DFT-PBEsol gives HgBr3 (C2) a cell parameter a of 12.08 angstrom, a cell length b of 6.291 angstrom, a unit-cell edge length c of 8.930 angstrom, a ρ of 5.111 g/cm3, an avg. NN distance r_NN of 2.594 angstrom and an angle between the a and c axes of the conventional cell of 122.5 °. DFT-HSE06 predicts that WAlO4 (C2/m) (+0.5% biaxial strain in the (010) plane) has a cell parameter a of 9.142 angstrom, a cell length b of 5.691 angstrom, a unit-cell edge length c of 4.575 angstrom, a ρ of 7.676 g/cm3, an avg. NN distance r_NN of 1.905 angstrom and a minimum distance from W to its nearest neighbors of 1.906 angstrom. As measured, WAlO4 (C2/m) has a = 9.069, b = 5.705, c = 4.541 Å (X-ray diffraction, on the paper's own axes). As measured, unstrained WAlO4 (C2/m) has a density of 7.69 g/cm³ (single crystal). DFT-r2SCAN gives ZnMoN2 (P6_3/mmc) (biaxially strained by -0.5% in the (0001) plane) a cell parameter a of 2.894 angstrom, a unit-cell edge length c of 10.74 angstrom, a ρ of 8.067 g/cm3, an avg. NN distance r_NN of 2.129 angstrom, a minimum distance from Mo to its nearest neighbors of 2.114 angstrom and a longest Mo–X distance (X = first-shell neighbor) of 2.114 angstrom. DFT-r2SCAN predicts that Hg3SSe2 (Cmc2_1) has a cell parameter a of 12.94 angstrom, a cell length b of 7.462 angstrom, a unit-cell edge length c of 7.049 angstrom, a ρ of 7.729 g/cm3, an avg. NN distance r_NN of 2.603 angstrom and a mean interatomic distance between selenium and its 4 nearest neighbouring atoms of 2.678 angstrom. DFT-r2SCAN gives Ag2CdSnSTe3 (Cm) a cell parameter a of 8.780 angstrom, a cell length b of 8.970 angstrom, a unit-cell edge length c of 7.689 angstrom, a ρ of 5.713 g/cm3, an avg. NN distance r_NN of 2.617 angstrom and an angle between the a and c axes of the conventional cell of 124.2 °. DFT-PBEsol gives Ge2SnTe4 (C2/m) a cell parameter a of 15.90 angstrom, a cell length b of 4.024 angstrom, a unit-cell edge length c of 7.069 angstrom, a ρ of 6.335 g/cm3, an avg. NN distance r_NN of 2.896 angstrom and an angle between the a and c axes of the conventional cell of 116.1 °. DFT-r2SCAN gives Ba3P2O2Se6 (P-3m1) a cell parameter a of 7.276 angstrom, a unit-cell edge length c of 7.984 angstrom, a ρ of 4.445 g/cm3, an avg. NN distance r_NN of 2.138 angstrom, a minimum distance from O to its nearest neighbors of 1.515 angstrom and a longest O–X distance (X = first-shell neighbor) of 1.515 angstrom. DFT-r2SCAN gives MoRu2 (P6_3/mmc) a cell parameter a of 2.741 angstrom, a unit-cell edge length c of 13.08 angstrom, a ρ of 11.63 g/cm3 and an avg. NN distance r_NN of 2.679 angstrom. DFT-r2SCAN predicts that Rb2PoCl6 (Fm-3m) has a cell parameter a of 10.41 angstrom, a ρ of 3.484 g/cm3 and an avg. NN distance r_NN of 2.844 angstrom. DFT-HSE06 gives Cd2ZnTe3 (P3m1) a cell parameter a of 4.538 angstrom, a unit-cell edge length c of 11.17 angstrom, a ρ of 5.611 g/cm3 and an avg. NN distance r_NN of 2.750 angstrom. DFT-r2SCAN predicts that WC-type molybdenum phosphide has a cell parameter a of 3.237 angstrom, a unit-cell edge length c of 3.182 angstrom, a ρ of 7.301 g/cm3, an avg. NN distance r_NN of 2.454 angstrom and a mean interatomic distance between molybdenum and its 6 nearest neighbouring atoms of 2.454 angstrom. When it is measured, a = 3.22, c = 3.19 Å and the density is 7.34 g/cm³. DFT-r2SCAN gives Rb4I3BrF4 (Amm2) ([001] axis strained uniaxially by +0.5%) a cell parameter a of 5.839 angstrom, a cell length b of 5.840 angstrom, a unit-cell edge length c of 20.88 angstrom, a ρ of 4.099 g/cm3, an avg. NN distance r_NN of 2.643 angstrom and a minimum distance from F to its nearest neighbors of 2.474 angstrom. DFT-r2SCAN predicts that In2GaAlAs3P (Cm) has a cell parameter a of 13.67 angstrom, a cell length b of 4.126 angstrom, a unit-cell edge length c of 7.147 angstrom, a ρ of 4.867 g/cm3, an avg. NN distance r_NN of 2.458 angstrom and an angle between the a and c axes of the conventional cell of 99.84 °. HSE06+D3 predicts that HgSbO2I (P2_1/m) has a cell parameter a of 7.492 angstrom, a cell length b of 4.148 angstrom, a unit-cell edge length c of 7.719 angstrom, a ρ of 6.663 g/cm3, an avg. NN distance r_NN of 2.146 angstrom and an angle between the a and c axes of the conventional cell of 89.98 °. DFT-r2SCAN gives Cu2HgPbS4 (I-42m) a cell parameter a of 5.628 angstrom, a unit-cell edge length c of 11.21 angstrom, a ρ of 6.200 g/cm3, an avg. NN distance r_NN of 2.371 angstrom, a minimum distance from S to its nearest neighbors of 2.299 angstrom and a longest S–X distance (X = first-shell neighbor) of 2.604 angstrom. DFT-r2SCAN predicts that alpha-Zn2V2O7 (C2/c) (+1% biaxial strain in the (001) plane) has a cell parameter a of 7.542 angstrom, a cell length b of 8.346 angstrom, a unit-cell edge length c of 10.04 angstrom, a ρ of 3.906 g/cm3, an avg. NN distance r_NN of 1.742 angstrom and a minimum distance from O to its nearest neighbors of 1.660 angstrom. As measured, Zn2V2O7 (alpha, monoclinic, C2/c) has a = 7.428, b = 8.329, c = 10.089 Å (300 K, powder XRD, on the paper's own axes). DFT-r2SCAN predicts that Rb2PdAsP (P21/m) (-2.4% biaxial strain in the (001) plane) has a cell parameter a of 6.527 angstrom, a cell length b of 5.971 angstrom, a unit-cell edge length c of 8.139 angstrom, a ρ of 4.344 g/cm3, an avg. NN distance r_NN of 2.777 angstrom and a minimum distance from P to its nearest neighbors of 2.287 angstrom. DFT-r2SCAN gives TaRu5Si4 (P4/mmm) (at 2 GPa) a cell parameter a of 2.906 angstrom, a unit-cell edge length c of 15.28 angstrom, a ρ of 10.28 g/cm3, an avg. NN distance r_NN of 2.510 angstrom, a minimum distance from Si to its nearest neighbors of 2.452 angstrom and a longest Si–X distance (X = first-shell neighbor) of 2.566 angstrom. DFT-r2SCAN gives CsTl2NbTe4 (I-42m) a cell parameter a of 8.382 angstrom, a unit-cell edge length c of 9.278 angstrom, a ρ of 5.834 g/cm3, an avg. NN distance r_NN of 2.968 angstrom and a mean interatomic distance between thallium and its 4 nearest neighbouring atoms of 3.381 angstrom. DFT-r2SCAN gives Zr2Co2Cu (Immm) a cell parameter a of 3.990 angstrom, a cell length b of 5.140 angstrom, a unit-cell edge length c of 7.428 angstrom, a ρ of 7.932 g/cm3 and an avg. NN distance r_NN of 2.429 angstrom. DFT-r2SCAN predicts that Sr2HfS4 (Pbam) has a cell parameter a of 7.339 angstrom, a cell length b of 11.94 angstrom, a unit-cell edge length c of 3.992 angstrom, a ρ of 4.575 g/cm3, an avg. NN distance r_NN of 2.660 angstrom and a minimum distance from S to its nearest neighbors of 2.505 angstrom. DFT-r2SCAN gives Ca3YAl8 (P3m1) a cell parameter a of 5.645 angstrom, a unit-cell edge length c of 9.083 angstrom, a ρ of 2.815 g/cm3 and an avg. NN distance r_NN of 2.937 angstrom. DFT-r2SCAN gives Sn2Ge3Si3 (R3m) a cell parameter a of 4.108 angstrom, a unit-cell edge length c of 40.42 angstrom, a ρ of 4.549 g/cm3 and an avg. NN distance r_NN of 2.460 angstrom. DFT-r2SCAN gives ScCo3B2 (P6/mmm) a cell parameter a of 4.880 angstrom, a unit-cell edge length c of 2.916 angstrom, a ρ of 6.721 g/cm3, an avg. NN distance r_NN of 2.159 angstrom, a minimum distance from Co to its nearest neighbors of 2.027 angstrom and a longest Co–X distance (X = first-shell neighbor) of 2.027 angstrom. In the lab, ScCo3B2 (P6/mmm) shows a = 4.889, c = 2.977 Å (diffraction).